Q: What does GGA-PBEsol give for CdCu (space group P4/mmm)?
A: The average volume per atom is 15.3 Å3/atom.

Q: What does GGA-PBEsol give for NiPd (space group R-3m) (at the lattice parameters of NiCu)?
A: The net spin moment is 0.45 μB per atom.

Task: estimate the GGA-PBEsol result for Al₃NbTi₂ (space group Cmmm).
Answer: Hill shear modulus 69.67 GPa, VRH Young's modulus 177.8 GPa, ν (Hill average) 0.276, longitudinal sound velocity vl (polycrystalline) 6.931 km/s, shear sound speed (polycrystalline) 3.857 km/s and Debye temperature (elastic) 508.2 K

Task: estimate the HSE result for CuPt₂Ru₃Sc₃Zr₃ (space group Imm2).
Answer: calculated energy gap 0.00 eV

Task: estimate the HSE result for K2HgTe2 (space group I4/mmm).
Answer: calculated Eg^dir 2.361 eV and median optical excitation energy 5.381 eV

Q: What does MACE-MPA-0 (machine-learned potential) give for Hf2VPt (space group P4/mmm)?
A: The average volume per atom is 18.1 Å3/atom.

In the lab, GeO2 (rutile, P42/mnm) shows a band gap of 4.6 eV.
Task: estimate the DD-RSH-CAM result for β-cristobalite-type GeO2 (space group I-42d).
Answer: calculated energy gap 8.65 eV

As measured, unstrained AgGaO2 (R-3m) has an optical gap of 2.38 eV (optical onset).
Q: What does B3LYP give for alpha-AgGaO₂ (space group R-3m) ([0001] axis strained uniaxially by -3%)?
A: The calculated energy gap is 2.62 eV.

Task: estimate the PET-OMAD-S+D3(BJ) (machine-learned potential) result for As₄Ga₅P (space group I-4m2).
Answer: E_form -0.29 eV/atom

Task: estimate the r²SCAN result for Pb₂Se₃Sr (space group P-3m1).
Answer: direction-averaged hole mass mh (harmonic mean) 0.281 m_e

Task: estimate the HSE result for AgMgSr (space group P4/nmm).
Answer: average volume per atom 29.4 Å3/atom

As measured, S2Ti (C2/m) has a volume of 39.12 Å³/atom (diffraction).
Q: What does PET-MAD-S 1.6 (machine-learned potential) give for S₂Ti (space group Pbca)?
A: The average volume per atom is 17.2 Å3/atom.